Computed values

When WSeTe [P-3m1] is calculated with PET-OMat-S+D3(BJ) (machine-learned potential), the V/N is 22.2 Å³/atom.

When LaPd2Pt3 [Cmmm] is calculated with PET-OMat-S (machine-learned potential), the V/N is 18.9 Å³/atom.

When Heusler Ni2MnGe [Fm-3m] is calculated with GGA-PBEsol, the V/N is 11.7 Å³/atom.

When chalcopyrite AlCuTe2 is calculated with GGA-PBEsol, the V/N is 26.9 Å³/atom.

We ran DFT-LDA on In2GaAlAs4 [Pm] and found that its V/N is 24.9 Å³/atom.

We ran PET-OMat-S (machine-learned potential) on Ge [Ia-3] and found that its V/N is 21.8 Å³/atom. Experimentally, Ge (Fd-3m) has a volume of 22.63 Å³/atom (diffraction).

We ran PBE+D3 on vacancy-ordered double perovskite SnCs2Cl6 [Fm-3m] and found that its V/N is 33.5 Å³/atom. In the lab, it shows a volume of 30.77 Å³/atom (diffraction).

We ran PET-OMat-S+D3(BJ) (machine-learned potential) on ordered Ge0.25Si0.75O2 [Immm] and found that its V/N is 8.3 Å³/atom.

When TiO2 [Pnma] is calculated with Buckingham (force field), the V/N is 17.1 Å³/atom. When TiO2 (P42/mnm) is measured, the volume is 10.39 Å³/atom (300 K, diffraction).

When Lu3GaO6 [R3] is calculated with MACE-MPA-0+D3(BJ) (machine-learned potential), the V/N is 12.4 Å³/atom.

We ran GGA-PBE on ScGa3Al4N8 [R-3m] and found that its V/N is 9.3 Å³/atom.

We ran revTPSS on Yb4S3O [Pm-3m] and found that its V/N is 20.2 Å³/atom.

We ran GGA-PBEsol on NbYLa2O7 [Ama2] and found that its V/N is 14.0 Å³/atom.

When Zr3Hf3C4N2 [P321] is calculated with GGA-PBEsol, the V/N is 12.2 Å³/atom.

When Li2TaNbO6 [R3] is calculated with GGA-PBE, the V/N is 10.9 Å³/atom.

When thortveitite (Sc2Si2O7) [C2/m] is calculated with GGA-PBEsol, the V/N is 11.5 Å³/atom. In the lab, it shows a volume of 11.47 Å³/atom (diffraction).

When ordered Hg0.5Zn0.5F2 [Cmmm] is calculated with DFT-LDA, the V/N is 13.4 Å³/atom.

We ran MEAM (force field) on Si3C5 [P-43m] and found that its V/N is 8.5 Å³/atom.

We ran GGA-PBEsol on ordered Mg0.25Zn0.75O [Amm2] and found that its V/N is 12.4 Å³/atom.

When Cd2Zn2SeS3 [Fmm2] is calculated with Stillinger-Weber (force field), the V/N is 23.0 Å³/atom.

We ran GGA-PBEsol on AlInO3 [P6_3/mmc] and found that its V/N is 10.9 Å³/atom.

We ran GGA-PBEsol on LaPtIn [P-62m] and found that its V/N is 23.2 Å³/atom.

When In4GaAs4Sb [R3m] is calculated with GGA-PBEsol, the V/N is 28.3 Å³/atom.

We ran PET-OMat-S (machine-learned potential) on MnNb [Cmmm] and found that its V/N is 14.7 Å³/atom.

When wurtzite MgSe is calculated with MACE-MPA-0 (machine-learned potential), the V/N is 27.1 Å³/atom.

When GaSc5N6 [C2/m] is calculated with PET-MAD-S 1.6+D3(BJ) (machine-learned potential), the V/N is 10.9 Å³/atom.

We ran GGA-PBEsol on TiHf2Si3O12 [P2] and found that its V/N is 15.6 Å³/atom.

When chalcopyrite SnZnP2 [I-42d] is calculated with MACE-MPA-0+D3(BJ) (machine-learned potential), the V/N is 22.6 Å³/atom.

When InAl2YN4 [Pmmm] is calculated with r2SCAN meta-GGA, the V/N is 11.4 Å³/atom.

When ordered Sn0.375Si0.125Ge0.5 [P3m1] is calculated with PET-OMat-S (machine-learned potential), the V/N is 28.0 Å³/atom.

When NiCu5 [C2/m] is calculated with r2SCAN meta-GGA, the V/N is 11.2 Å³/atom.

We ran MACE-MPA-0 (machine-learned potential) on CuNaBaO2 [C2/c] and found that its V/N is 17.9 Å³/atom.